DFT results

Co2Pt3PdSi3 in No. 38, +1.5% uniaxial deformation along [100] by PET-OMat-S (machine-learned potential) -> volume 13.9 A^3/atom
orthorhombic ZnGeN2 in Pna21, +1% biaxial strain in the (001) plane by DFT-PBE -> a-axis lattice constant 5.566 angstrom, b 6.561 angstrom, c-axis length 5.225 angstrom, density 5.780 g cm⁻³, avg. NN distance rNN 1.930 angstrom, minimum first-shell distance around Zn 2.064 angstrom; vs measured: ZnGeN2 (Pna21): a = 5.467, b = 6.446, c = 5.191 Å (powder XRD, on the paper's own axes)
Cs4Au6S5 in No. 157, -0.5% uniaxial deformation along [11-20] by DFT-PBEsol -> mean transverse normal strain 0.213 %
tetragonal CrB in No. 141, -0.5% uniaxial deformation along [100] by DFT-PBEsol -> volume 8.1 A^3/atom; vs measured: unstrained CrB (Cmcm): volume 8.50 Å³/atom (diffraction)
Pb3Si3N8 in R3, on the lattice of Ge3Si3N8 by HSE06@PBE -> calculated lowest direct band-gap energy E_dir 2.584 eV
NbTiCr2N2 in No. 99 by DFT-r2SCAN (remark: doubtful: it includes the strain energy of another functional's geometry) -> ΔHf -1.00 eV atom⁻¹
Al2CS in No. 160 by DFT (LDA) -> lowest ω_opt(Γ) (< 0 if imaginary) 144.8 cm⁻¹
SnGeSe4, two-dimensional (2D) nanosheet by DFT-PBEsol -> conduction band minimum below the vacuum level 5.51 eV
zinc-blende SiSn by DFT-PBE -> volume 28.2 A^3/atom
TaNbO5 in No. 12, at p = 6 GPa by HSE06@PBE -> calculated energy gap 3.94 eV
Pb8SSe7 in No. 38, +2% uniaxial deformation along [100] by rev-vdW-DF2 -> uniaxial stress (tension positive) 2.264 GPa
Ga2AlAs3 in P3m1, -0.8% biaxial strain in the (10-10) plane by DFT-PBE -> strain-induced change in total energy 1.345 meV/atom, mean in-plane normal stress in the tension-positive convention -1.111 GPa
InGa2As3 in No. 44, at p = 1 GPa by DFT-PBEsol -> longest Ga bond length in the first coordination shell 2.458 angstrom, relative change in volume ΔV/V0 -1.519 %
AuCu3-type ScIn3 in No. 221, lattice fixed to that of YIn3 by DFT-PBE -> electronic density of states near the Fermi level (within about 0.2 eV) 0.520 states/eV per atom
KCoVF6 in No. 15 by PBE+U -> largest on-site spin moment 2.790 μB
In2AuSb3 in No. 44 by DFT-r2SCAN -> volume 33.1 A^3/atom